Calculated properties

crystal & space group & system & method & remark & result & lab value \\
\hline
In₂TeSe & R3m & free-standing 2D crystal, 1L & PBEsol+D3(BJ) & - & electron effective mass m* 0.17 m0 & - \\
3R-InCuO₂ & - & Cl on the O site (ClO), site fraction 1/14 & PBEsol & - & a 3.339 Å; lattice parameter c 17.60 Å; mean shortest interatomic distance from the doping site 2.024 Å; change in average atomic volume 4.657 % & - \\
NiFe & R-3m & (11-20) surface, 7.6 Å film & PBE & - & mean nearest-neighbour (NN) spacing 2.425 Å; vertical distance between the film's topmost and bottommost nuclei 6.208 Å; closest atom–atom distance 2.407 Å & - \\
Te₂GeO₆ & P2₁/c & - & PBEsol & - & V/N 15 Å3/atom & volume = 14.81 Å³/atom (293 K, diffraction) \\
rocksalt ZnO (001) & - & 4.3 Å thick film & HSEsol & - & E_vac − E_CBM 3.9 eV & ZnO (P63mc): electron affinity = 4.45 eV \\
MnS₂ (001) & Pa-3 & 5.4 Å thick film & PBE & doubtful: it includes the strain energy of another functional's geometry & E_surf 0.5 J m-2 & - \\
AuNaF₄ & I4/mcm & - & HSE06 & - & calculated bandgap energy 4.3 eV & - \\
AgLi & P3m1 & neutral Ag vacancy (VAg) (site 2 of 2), Ag-rich limit, 36-atom supercell & PET-OMat-S (machine-learned potential) & - & defect formation energy 0.8 eV & - \\
MoPt2-type Ni₂V (010) & - & 7.0 Å thick film & LDA & - & E_vac − EF 4.5 eV & - \\
LaY3P4 & I4/mmm & (100) surface, 14.4 Å film & PBE & - & E_vac − EF 3.8 eV & - \\
ZnGaInO₄ & R3m & neutral In vacancy (VIn), cell size N_atoms = 28 & LAK & - & net spin magnetisation per cell 3 μ_B; maximum atom-resolved spin moment 0.485 μ_B & - \\
Pb₂Si₃C₅ (100) & C2 & 11.2 Å thick film & HSE06@PBE & - & calculated bandgap energy 1.4 eV & - \\
TiSnSSe3 & Pm & sheet, 3 layers & PBE+D3(BJ) & - & E_vac − EF 5.7 eV & - \\
Zn₄MgS₅ & R3m & - & PET-OMat-S (machine-learned potential) & - & wavenumber of the lowest-lying optical phonon at the Brillouin zone centre (negative if imaginary) 45.37 1/cm & - \\
HgTe & F-43m & (110) surface, 4.7 Å film & LDA & doubtful: it includes the strain energy of another functional's geometry & E_surf 0.2 J m-2 & - \\
Bi₂YSbS₆ & Cm & free-standing 2D crystal, 1L & PBE+D3(BJ) & - & cleaving energy 0.3 J m-2 & - \\
Pd & - & (111)-cut slab, about 9 Å thick, with platinum in place of the outermost palladium & PBEsol & - & calculated bandgap energy 0.0 eV & - \\
BaTe & - & (110)-cut slab, about 10 Å thick, with cadmium in place of the outermost barium & LDA & - & calculated minimum direct band gap 0.375 eV & - \\
cassiterite (SnO₂) & - & (100) slab, 7.2 Å thick film & HSE06@PBE & - & calculated minimum direct band gap 3.273 eV & bulk SnO2 (P42/mnm): band gap = 3.5 eV (approximate) \\
AlCoRhTi (110) & P4mm & 6.4 Å thick film & PET-OMAD-S (machine-learned potential) & - & E_surf 1.9 J m-2 & - \\
CdS (11-20) & P6₃/mmc & 11.5 Å thick film & HSE06@PBE & - & E_vac − E_CBM 4.6 eV & CdS (P63mc): electron affinity = 4.5 eV (approximate value) \\
PbCsBr₃ (100) & I4/mcm & 4.0 Å thick film & PBE & - & ionization potential (IP) 5.4 eV & PbCsBr3 (orthorhombic perovskite, Pnma): ionisation energy = 5.61 eV (film, UPS) \\
Co₂FeWP₂ (100) & Pmn2₁ & 3.6 Å thick film & PBEsol & - & net magnetization 0.4 μ_B/atom & - \\
monoclinic NbAlO₄ (100) & C2/m & 17.4 Å thick film & HSE06@PBE & - & calculated bandgap energy 5.2 eV & - \\